According to OFR2, Ca₂Ge₃InIr₄ (No. 115) (-1.2% uniaxial strain parallel to [001]) has a density of electronic states g(E) within roughly 0.2 eV on either side of the Fermi level of 0.431 states/eV per atom.

At the r²SCAN level, Cl₄FK₂Ti (No. 123) shows a calculated bandgap of 0.58 eV.

According to r²SCAN, Ge₃HfO₈ (No. 9) has a cell volume per atom of 9.9 Å³ per atom.

According to PBEsol, AlO₃Sc (No. 11) has a cell volume per atom of 11.8 Å³ per atom. As measured, AlO3Sc (Pnma) has a volume of 9.30 Å³/atom (293 K, diffraction).

At the SevenNet-l3i5 (machine-learned potential) level, Al₂As₂Sr (No. 166) shows an elastic stiffness constant C44 of 21.09 GPa, a Poisson's ratio ν_H in the Hill approximation of 0.294, a longitudinal sound velocity v_l (polycrystalline) of 4.751 km s⁻¹, a shear sound speed (polycrystalline) of 2.566 km s⁻¹ and a θ_D^el of 289.7 K.

At the PBEsol level, Al₄CoNi₂Ta (No. 123) shows a cell volume per atom of 12.9 Å³ per atom.

According to PBEsol, Ge₂La₂Te₇ (No. 12) has a crystallographic density D_x of 5.352 g/cm3, a nearest-neighbor distance averaged over all atoms of 2.745 Å, an a-axis length of 9.815 Å, a b of 12.72 Å, a c-axis length of 7.216 Å and an angle between the a and c axes of the conventional cell of 115.0 °.

According to r2SCAN-L, rutile-type O₂Ta (-1.2% biaxial strain parallel to (110)) has a density of electronic states g(E) within roughly 0.2 eV on either side of the Fermi level of 0.356 states/eV per atom, an E_strain of 7.712 meV atom⁻¹ and an average of the two in-plane principal stresses (tension taken as positive) of -8.376 GPa.

At the r2SCAN+SOC level, MgMnRh₂ (No. 225) (remark: not the ground state) shows a magnetic moment of 1.04 Bohr magnetons per atom.

At the r²SCAN level, Lu4CGa2 (I4/mmm) shows an elastic stiffness constant C33 of 116.4 GPa, an elastic stiffness constant C44 of 8.91 GPa and a Poisson's ratio ν_H in the Hill approximation of 0.341.

According to SG4, C₂Nb₃P₂Sc (No. 156) (+1% uniaxial deformation along [11̄00], cell otherwise fixed) has a density of electronic states g(E) within roughly 0.2 eV on either side of the Fermi level of 0.231 states/eV per atom.

According to HSE06, Ca₃LaPd₄ (No. 123) has a calculated bandgap of 0.00 eV.

At the r²SCAN level, Ca2In (Pnma) shows a cell volume per atom of 32.2 Å³ per atom. Experiment gives it a volume of 32.53 Å³/atom (diffraction).

According to TM, Li₃Sn (No. 225) has a density of electronic states g(E) within roughly 0.2 eV on either side of the Fermi level of 0.312 states/eV per atom and a ⟨v_F⟩ of 8.398 10⁵ m/s.

According to CAM-B3LYP, AlAs₂In₂P (No. 6) has an onset energy of strong light absorption (abs. coeff. 10/μm) of 4.289 eV, a power reflection coefficient at 589 nm of 20.22 %, an index of refraction at 589 nm of 2.634, an extinction coefficient k at 589 nm of 0.000, an index of refraction at 193 nm of 3.579 and an extinction coefficient k at 193 nm of 1.353.

At the PBEsol level, AlGeO₅Y (No. 55) (shear strain of +3.38% between the [100] and [001] directions) shows an E_strain of 4.028 meV atom⁻¹ and a tangential stress of 3.605 GPa.